compound; symmetry; case; method; result; experiment
Cu2BiSb; P-6m2, no. 187; -1% biaxial strain in the (0001) plane; DFT (PBE); "mean density of states in a window of roughly ±0.2 eV centred on EF 0.419 states/eV per atom; Fermi velocity averaged over the Fermi surface 7.916 10⁵ m/s; strain energy per atom 2.224 meV/atom"; -
L12 TaRh3; Pm-3m, no. 221; -; LAK; "mean density of states in a window of roughly ±0.2 eV centred on EF 0.510 states/eV per atom; Fermi velocity averaged over the Fermi surface 5.330 10⁵ m/s"; -
SnCdS2; P4/mmm; -; DFT-LDA; mean density of states in a window of roughly ±0.2 eV centred on EF 0.195 states/eV per atom; -
WReSe4; P-6m2; at 3 GPa; DFT (PBEsol); mean density of states in a window of roughly ±0.2 eV centred on EF 0.501 states/eV per atom; -
Fe2CoNi; P4/mmm; -; DFT (PBEsol); "mean density of states in a window of roughly ±0.2 eV centred on EF 1.283 states/eV per atom; spin polarisation in the vicinity of the Fermi level -30.14 %; highest spin magnetic moment among all atomic sites 2.825 μ_B"; -
Ru5Rh; C2/m, no. 12; -; DFT (PBEsol); mean density of states in a window of roughly ±0.2 eV centred on EF 1.033 states/eV per atom; -
B2 ruthenium aluminide; -; -; DFT (r2SCAN); "mean density of states in a window of roughly ±0.2 eV centred on EF 0.757 states/eV per atom; Fermi velocity averaged over the Fermi surface 5.815 10⁵ m/s; melting temperature 2633 K"; melting point 2333 K
TaNb2VC2; Cm, no. 8; +2.4% uniaxial strain along [100]; DFT (PBE); "mean density of states in a window of roughly ±0.2 eV centred on EF 0.409 states/eV per atom; strain energy per atom 3.386 meV/atom; applied uniaxial stress (σ > 0 for tension) 3.688 GPa"; -